Simulation summary

Calculations on LiNbIrTl [F-43m] with PBEsol (remark: doubtful) yield an average high-frequency dielectric constant of 25.84, a mean κ_lat (T = 300 K) of 6.523 W/m·K, a directionally averaged lattice thermal conductivity at 300 K without isotope scattering of 6.548 W/m·K and a n∞ (orientational average) of 5.083.
Calculations on AlBNAs [No. 160] with PET-OMAD-S (machine-learned potential) yield a volume of 12.4 Å³ per atom.
With HSE06, we obtain for Ta2O5 (tantalum pentoxide) [No. 65] (under biaxial strain of +1.6% in the (010) plane) a calculated minimum direct band gap of 3.989 eV. Measurements on unstrained Ta2O5 (Amm2) find a band gap of 4.0 eV (powder, diffuse reflectance).
Calculations on SnHgAgCuS4 [No. 82] with LDA yield a volume of 21.7 Å³ per atom.
Calculations on hexagonal lithium peroxide [No. 194] (uniaxially strained by -1.5% along [11-20]) with PBEsol yield an energy relative to the unstrained structure of 1.067 meV/atom and a uniaxial stress σ (positive in tension) of -2.381 GPa.
With PBEsol, we obtain for delafossite CuGaO2 [R-3m] (remark: without LO-TO splitting) a highest phonon wavenumber at q = 0 (without LO–TO splitting) of 705 cm-1. As measured, it has a highest zone-centre phonon of 729 cm⁻¹ (rhombohedral delafossite, Raman spectroscopy).
With LDA, we obtain for Cu3Au-type SnNi3 a density of states within about 0.2 eV of the Fermi energy of 0.663 states/eV per atom and an average vF of 1.598 10⁵ m/s.
With rev-vdW-DF2, we obtain for ScRu6P4 [P-6m2] a density of states within about 0.4 eV of the Fermi energy of 0.477 states/eV per atom.